Computed values

* CsCl-type LaZn [Pm-3m]: MS2 electronic DOS in a window of about ±0.2 eV centered on the Fermi energy 1.035 states/eV per atom, ⟨v$_{F}$⟩ 4.115 10⁵ m/s
* Na$_{2}$GeS$_{3}$ [Cmc2$_{1}$]: rSCAN (remark: doubtful) m$_{e}$* 0.51 m_e
* Cu$_{2}$InScO$_{4}$ [P-3m1], in the Cu$_{2}$InAlO$_{4}$ lattice: rSCAN computed minimum direct band gap 1.938 eV
* ottemannite Sn2S3 [Pnma], +1.5% shear strain between [010] and [001]: rev-vdW-DF2 computed minimum direct band gap 0.544 eV
* MgZnSSe [P3m1], -1% equibiaxial strain in (0001): MACE-MPA-0 (machine-learned potential) strain energy E$_{s}$ 1.548 meV atom⁻¹, average in-plane stress (tensile positive) -1.065 GPa
* Ge$_{2}$As$_{2}$Te$_{5}$ [P-3m1], +3% axial strain in the [11-20] direction: LDA (remark: doubtful: the gap is so narrow that the bands may be inverted) directionally averaged hole effective mass (harmonic mean) 0.102 m_e
* VPt$_{2}$Se$_{6}$ [P-3m1]: PBEsol electronic DOS in a window of about ±0.2 eV centered on the Fermi energy 0.404 states/eV per atom, electron spin polarization in an energy window around E$_{F}$ 67.53 %, largest local magnetic moment (spin contribution) 1.427 Bohr magnetons
* PbGeH8 [Amm2]: r2SCAN electronic DOS in a window of about ±0.2 eV centered on the Fermi energy 0.140 states/eV per atom
* Na$_{8}$InHg$_{3}$Pb$_{4}$ [P-6m2]: PBE average volume per atom 30.5 Å^3/atom
* tungsten disulfide, sheet: MS2 mean in-plane stiffness (2D Young's modulus) 151.6 N/m
* Cr$_{3}$Fe$_{3}$Ge$_{2}$ [Amm2], applied [100]–[010] shear of +1.5%: PBEsol net magnetization 0.77 μ_B/atom
* HfMnSi$_{2}$ [Pmn2$_{1}$]: PET-OMat-S (machine-learned potential) bulk modulus B 148 GPa
* CsAu3O2 [P-3m1], -2.25% biaxial strain in the (10-10) plane, other dimensions held: HSE06@PBE computed VBM–CBM gap 2.72 eV
* K2LaScTe4 [C2/m]: PBEsol density ρ 4.646 g/cm^3, average nearest-neighbor distance ⟨d$_{NN}$⟩ 3.114 Å, lattice parameter a 16.35 Å, unit-cell edge length b 4.439 Å, lattice constant c 7.706 Å, cell angle beta (conventional cell) 99.15 °
* In4GeTe7 [P-3m1]: r2SCAN electronic DOS in a window of about ±0.4 eV centered on the Fermi energy 0.324 states/eV per atom
* matlockite (PbFCl): PBE (remark: without LO-TO splitting) highest phonon wavenumber at q = 0 (without LO–TO splitting) 277 cm^-1
* W3SSe5, sheet: PBE (remark: doubtful) electron affinity χ 3.48 eV
* TiSi$_{5}$N$_{8}$ [I-4]: HSE06 computed VBM–CBM gap 4.26 eV
* InSc$_{3}$O$_{6}$ [Cm]: SevenNet-0 (machine-learned potential) formation energy from the elements -3.02 eV/atom
* Ni3Fe [Pmmn], +4.5% shear strain between [100] and [001]: r2SCAN net magnetization 1.25 μ_B/atom; vs lab value: unstrained Ni3Fe (Pm-3m): saturation moment per atom = 1.183 μB (magnetic induction)
* zinc blende beryllium sulfide, -2% axial strain in the [001] direction: PBE (remark: without LO-TO splitting) highest phonon wavenumber at q = 0 (without LO–TO splitting) 564 cm^-1
* ordered Cd$_{0.5}$Zn$_{0.5}$Te [P3m1]: WC m$_{e}$* 0.05 m_e
* HfV2O7 [Pa-3], +2.4% biaxial strain in the (111) plane: PET-OMat-S (machine-learned potential) average volume per atom 18.5 Å^3/atom; vs lab value: unstrained HfV2O7 (Pa-3): volume = 16.77 Å³/atom (diffraction)
* HfSi$_{3}$C$_{2}$Ge$_{2}$ [Cm]: PBEsol electronic DOS in a window of about ±0.2 eV centered on the Fermi energy 0.127 states/eV per atom